DFT results

vdW-DF-cx run on rhombohedral Bi2Te3 [R-3m] finished: atomic volume = 33.9 A^3/atom; vs experiment: volume 33.95 Å³/atom (diffraction)
r²SCAN+rVV10 run on monoclinic zirconium selenite (Zr(SeO₃)₂) [P2₁/c] finished: atomic volume = 15.4 A^3/atom
r2SCAN meta-GGA run on SrIr2O4 [P21/m] finished: atomic volume = 13.9 A^3/atom
HSE06 hybrid DFT run on Y3ScO6 [R-3] finished: atomic volume = 14.0 A^3/atom
r2SCAN meta-GGA run on hexagonal Hf₂Al₃C₄ [P6₃/mmc] finished: atomic volume = 11.7 A^3/atom
r2SCAN meta-GGA run on tetragonal Fe₃Co₂Ir₃ [P4mm] finished: atomic volume = 13.0 A^3/atom
r2SCAN meta-GGA run on cubic Mg₃BeS₄ [P4̄3m] finished: atomic volume = 20.4 A^3/atom
r2SCAN meta-GGA run on rhombohedral calcium hafnium oxide (CaHfO₃) [R3c] finished: atomic volume = 13.0 A^3/atom